Calculations on CsSbH2Br8 [P-1] with r2SCAN+rVV10 shifted to the HSE06 gap yield a refractive index at 589 nm (at 47° from a) of 1.98, a refractive index at 589 nm (at 27° from c) of 2.05 and a refractive index at 589 nm (at 37° from b) of 2.19. With r2SCAN, we obtain for Sr2Pd5In4 [Fmmm] a mean Bader basin volume (Sr) of 20.5 Å³, a mean Bader basin volume (Pd) of 24.2 Å³ and a mean Bader basin volume (In) of 22.1 Å³. With r2SCAN, we obtain for SrNi4In6 [I-42m] an electrons per atom (filled shells, Ni 3d) of 8.9, a band centre from the Fermi level (filled shells, Ni 3d) of -1.65 eV, an electrons per atom (filled shells, In 5s) of 1.3, a band centre from the Fermi level (filled shells, In 5s) of -5.34 eV, an electrons per atom (filled shells, In 5p) of 2.2 and a band centre from the Fermi level (filled shells, In 5p) of -2.84 eV. Calculations on CeCuAsH [P-3m1] with r2SCAN yield a states at the Fermi level of 0.13 per eV per atom. With r2SCAN, we obtain for MoCoB3 [Cmcm] (remark: metallic, and in good metals electrons carry most of the heat) a bulk over shear modulus of 1.73, a longitudinal sound speed of 8.71 km/s, a transverse sound speed of 4.98 km/s, a mean sound speed of 5.53 km/s, a Debye temperature of 813 K and a minimum lattice thermal conductivity of 2.5 W/(m K). With HSE06, we obtain for YMnInTe3 [Pnma] a calculated least direct gap of 1.55 eV and a calculated band gap with spin-orbit coupling of 1.45 eV. Calculations on Ba2HfSe2S2 [I4/mmm] with r2SCAN+rVV10 yield a distance to the next valence band of 0.05 eV. Calculations on LaTiAs2 [R-3m] with r2SCAN yield a unscreened plasma energy of free electrons of 2.46 eV, a least unscreened plasma energy over polarisations of 2.36 eV, a lowest plasmon of 15.97 eV, a sunlight absorbed by an opaque piece of 55 %, a daylight through a 10 nm film of 29 % and a width of hyperbolic range of 0.00 eV. With r2SCAN, we obtain for CuNb(PO4)2 [P2_1/m] a volume of 12 Å³/atom. With r2SCAN, we obtain for Pb2ZnNpS5 [Cmc2_1] a magnetic moment of 0.3 μB/atom. Calculations on MgNiCo2O6 [P-1] with r2SCAN+U yield an elastic constant (C11) of 336 GPa, an elastic constant (C12) of 51.9 GPa, an elastic constant (C13) of 57.5 GPa, an elastic constant (C22) of 150 GPa, an elastic constant (C23) of 70.9 GPa and an elastic constant (C33) of 232 GPa. Calculations on SrMnGe [P4/nmm] with r2SCAN+rVV10 yield a formation energy of -0.6 eV/atom. With r2SCAN, we obtain for Hf2Rh4Pd2B [I4/mmm] a volume of 14 Å³/atom. With r2SCAN+rVV10 shifted to the HSE06 gap, we obtain for NH4Be(NH3)F3·NH3 [P212121] a refractive index at long wavelengths of 1.42, an electronic permittivity of 2.01, a refractive index at 589 nm of 1.42, a birefringence at long wavelengths of 0.019, a birefringence at 589 nm of 0.020 and a Abbe number of 91. Calculations on BaGaAl [P-6m2] with r2SCAN yield a formation energy of -0.4 eV/atom. With r2SCAN, we obtain for ScFeNi2C [P4/mmm] a mean Bader basin volume (Sc) of 10.1 Å³, a mean Bader basin volume (Fe) of 12.5 Å³, a mean Bader basin volume (Ni) of 12.9 Å³ and a mean Bader basin volume (C) of 8.9 Å³. With r2SCAN, we obtain for Y2Ti4Zn3N3 [C2/c] a mean Bader basin volume (Y) of 14.8 Å³, a mean Bader basin volume (Ti) of 10.4 Å³, a mean Bader basin volume (Zn) of 21.3 Å³ and a mean Bader basin volume (N) of 12.5 Å³. Calculations on AgZn3Ga3 [P63/m] with r2SCAN yield a unscreened plasma energy of free electrons of 7.97 eV, a least unscreened plasma energy over polarisations of 7.13 eV, a lowest plasmon of 12.75 eV, a plasmonic quality −ε1/ε2 at 633 nm of 2.1, a sunlight absorbed by an opaque piece of 12 % and a daylight through a 10 nm film of 12 %. Calculations on Li3CuAt4 [I-42m] with r2SCAN+rVV10 yield a field gradient Vzz (Cu) of 0.022 ×10²¹ V/m², a field gradient's asymmetry (Cu) of 0.00, a quadrupole coupling size (Cu) of 0.119 MHz, a highest NQR line (Cu) of 0.059 MHz, a field gradient Vzz (At) of 28.5 ×10²¹ V/m² and a field gradient's asymmetry (At) of 0.08. Calculations on PtAuF6 [P-1] with r2SCAN yield an electron effective mass of 13.00 m_e. With r2SCAN+rVV10, we obtain for Rb2TiI4Cl2 [C2/m] an electrons per atom (filled shells, Rb 4p) of 6.0, a band centre from the valence band top (filled shells, Rb 4p) of -10.10 eV, an electrons per atom (filled shells, Ti 3d) of 2.5, a band centre from the valence band top (filled shells, Ti 3d) of -2.71 eV, an electrons per atom (filled shells, I 5p) of 5.4 and a band centre from the valence band top (filled shells, I 5p) of -1.41 eV. With r2SCAN, we obtain for GeO2 [R32] a distance to the next valence band of 0.19 eV. Calculations on Sc2Au2GeSi [Pm] with r2SCAN yield an electrons per atom (filled shells, Ge 4p) of 3.4, a band centre from the valence band top (filled shells, Ge 4p) of -2.92 eV, an electrons per atom (filled shells, Si 3p) of 3.3 and a band centre from the valence band top (filled shells, Si 3p) of -3.04 eV. With r2SCAN, we obtain for CrPt5As [P4/mmm] a formation energy of -0.3 eV/atom. With r2SCAN, we obtain for Rh2IrGe4 [C2/m] a colour CIELAB (L*) of 75, a colour CIELAB (a*) of 0.00, a colour CIELAB (b*) of 3 and a colour CIELAB (C*) of 3. Calculations on V3CoRh6 [P21/m] with r2SCAN yield a states at the Fermi level per eV per atom of its element (V 3d) of 0.91, a states at the Fermi level per eV per atom of its element (Co 3d) of 0.88 and a states at the Fermi level per eV per atom of its element (Rh 4d) of 0.55. With r2SCAN, we obtain for MoCu4 [I4/mmm] an interband ε2 (0.5 eV) of 54, an interband ε2 (0.75 eV) of 66, an interband ε2 (1 eV) of 55, an interband ε2 (1.25 eV) of 30, an interband ε2 (1.5 eV) of 23 and an interband ε2 (2 eV) of 21. With r2SCAN, we obtain for Na6Mo10O33 [P-1] a volume of 14 Å³/atom. Measurements on it find a volume of 13.54 Å³/atom (diffraction). Calculations on ThReBr [P-3m1] with r2SCAN+rVV10 yield an interband ε2 (3 eV) of 9.2 and an interband ε2 (5 eV) of 7.9. Calculations on La3Ag9Au2 [Immm] with r2SCAN yield an interband ε2 (3 eV) of 6.5 and an interband ε2 (5 eV) of 7.0. Calculations on Zr6CoSe2 [P-62m] with r2SCAN yield a mean Bader basin volume (Zr) of 17.6 Å³, a mean Bader basin volume (Co) of 20.3 Å³ and a mean Bader basin volume (Se) of 24.1 Å³. With r2SCAN+rVV10, we obtain for Rb2CeNpS6 [Fm-3m] a sizes of spin moments (with spin-orbit coupling, Np) of 1.41 μB.